Calculated properties

formula  space group  case  experimental value  theory  remark  result
In3PAsSb  #8  -  -  r2SCAN meta-GGA  -  E_f -0.29 eV/atom
NiCoTaHf  #38  -  -  HSE12s  -  frequency of the lowest Γ-point optical mode (negative values denote imaginary frequencies) 105.8 cm-1
MgCaS2  #166  -  -  DFT (PBEsol)  -  E_f -1.84 eV/atom
SnHgCu2Se2Te2  #42  +1% uniaxial strain along [010]  -  SevenNet-0 (machine-learned potential)  -  cell volume per atom 28.5 Å^3/atom
Al5P3AsSb  R3m  -  -  HSE06 hybrid DFT  -  E_f -0.57 eV/atom
Y6AlSn  P4/mmm  -  -  BEEF-vdW  -  E_f -0.30 eV/atom
scandium orthotantalate  #15  -3.6% biaxial strain in the (001) plane, other dimensions held  -  PET-OMat-S+D3(BJ) (machine-learned potential)  -  frequency of the lowest Γ-point optical mode (negative values denote imaginary frequencies) -26.74 cm-1
W4TaMo  #65  -  -  HSE06 hybrid DFT  -  cell volume per atom 16.1 Å^3/atom
chalcopyrite CuAlS2  I-42d  +3% uniaxial strain along [001]  unstrained CuAlS2 (chalcopyrite, I-42d): refractive index = 2.4  DFT (PBEsol)  -  frequency of the lowest Γ-point optical mode (negative values denote imaginary frequencies) 83.23 cm-1; mean high-frequency relative permittivity 6.945; polarization-averaged long-wavelength refractive index 2.635; signed birefringence (n_ε − n_ω) 0.033
ScSCl  #59  -  -  TASK  -  calculated energy band gap 3.04 eV
MgKPCl6  #149  -  -  DFT (PBEsol)  -  electron effective mass 1.58 m_e
AgCuGeS2Te  #8  +1.5% biaxial strain in the (010) plane  -  DFT (PBEsol)  without LO-TO splitting  highest-frequency Γ mode without LO–TO splitting 357 cm-1
Al4InN2As3  #119  on the lattice of GaAl4N2As3  -  r2SCAN meta-GGA  -  average nearest-neighbor distance ⟨d_NN⟩ 2.156 Å; mean distance between the indium site and the 4 closest atoms 2.509 Å
InScN2  #115  +1.5% uniaxial strain along [001]  -  r2SCAN meta-GGA  -  lattice parameter a 3.494 Å; lattice parameter c 4.954 Å; ρ_calc 5.155 g/cm3; average nearest-neighbor distance ⟨d_NN⟩ 2.125 Å; distance from nitrogen to the closest atom in its first coordination shell 2.108 Å; distance from nitrogen to the furthest atom in its first coordination sphere 2.177 Å
cadmium pyrotantalate  #227  -  volume = 12.71 Å³/atom (diffraction)  MS1  -  cell volume per atom 13.0 Å^3/atom
β-Si3N4  P63/m  +1.5% biaxial strain in the (0001) plane, other dimensions held  unstrained Si3N4 (amorphous): band gap = 5.0 eV (stoichiometric)  TPSSh  -  calculated energy band gap 5.36 eV
Sn2CuTi6  #189  -  -  BEEF-vdW  -  E_f -0.17 eV/atom
TaPd2  Immm  -  -  TM  -  DOS within ~0.2 eV of E_F 0.592 states/eV per atom; mean Fermi speed 5.203 10⁵ m/s; Drude ħω_p (rms average over x, y and z) 5.540 eV; product of resistivity and electron mean free path, averaged over directions 9.215 10⁻¹⁶ Ω m²
PtCo3Si8  #221  -  -  HSE06 hybrid DFT  doubtful  enthalpy of mixing ΔH_mix from the Fm-3m end members CoSi2 and PtSi2 -3.398 meV atom⁻¹
Hf3Se  #63  on the lattice of Ti3Se  -  HSEsol  -  calculated energy band gap 0.00 eV
Rh2In2Sn  P-3m1  -3% biaxial strain in the (0001) plane  -  DFT (PBEsol)  without LO-TO splitting  highest-frequency Γ mode without LO–TO splitting 228 cm-1
GaIn5As3PSb2  #1  -  -  MACE-MPA-0+D3(BJ) (machine-learned potential)  -  cell volume per atom 29.1 Å^3/atom
TiTa3N2  #156  -  -  PET-OMat-S (machine-learned potential)  -  cell volume per atom 13.2 Å^3/atom
tricopper germanide  #221  -  -  rev-vdW-DF2  -  DOS within ~0.2 eV of E_F 0.331 states/eV per atom; mean Fermi speed 9.562 10⁵ m/s
1T-platinum(IV) selenide  -  +1.5% uniaxial strain along [11-20], other dimensions held  -  rVV10  -  DOS within ~0.2 eV of E_F 0.270 states/eV per atom; mean Fermi speed 3.893 10⁵ m/s; strain energy E_s 2.382 meV atom⁻¹; tension-positive uniaxial stress 2.323 GPa
lead metatantalate  #12  -  -  HSEsol  -  bulk modulus 107 GPa
Al3Ni4Nb2Ge3  #139  at 20 GPa  -  DFT (PBEsol)  -  frequency of the lowest Γ-point optical mode (negative values denote imaginary frequencies) 113.7 cm-1
Ag2ZnPt  #187  -  -  HSE06 hybrid DFT  -  calculated energy band gap 0.00 eV
Zr5Cr  P4/mmm  -  -  r²SCAN+rVV10  -  cell volume per atom 21.4 Å^3/atom
Zn7Se2Te5  R3m  -  -  PET-MAD-S 1.6 (machine-learned potential)  -  Voigt–Reuss–Hill shear modulus 25.14 GPa; modulus of elasticity (Hill average) 64.56 GPa; elastic tensor component C11 87.69 GPa; elastic tensor component C12 32.17 GPa; elastic tensor component C13 28.33 GPa; elastic tensor component C33 95.88 GPa
lithium indium ditelluride  #164  +1.5% uniaxial strain along [11-20]  -  PET-OMat-S (machine-learned potential)  -  frequency of the lowest Γ-point optical mode (negative values denote imaginary frequencies) 74.43 cm-1
Al2Cu2Pt  #156  -  -  PET-MAD-S 1.6 (machine-learned potential)  without LO-TO splitting  highest-frequency Γ mode without LO–TO splitting 363 cm-1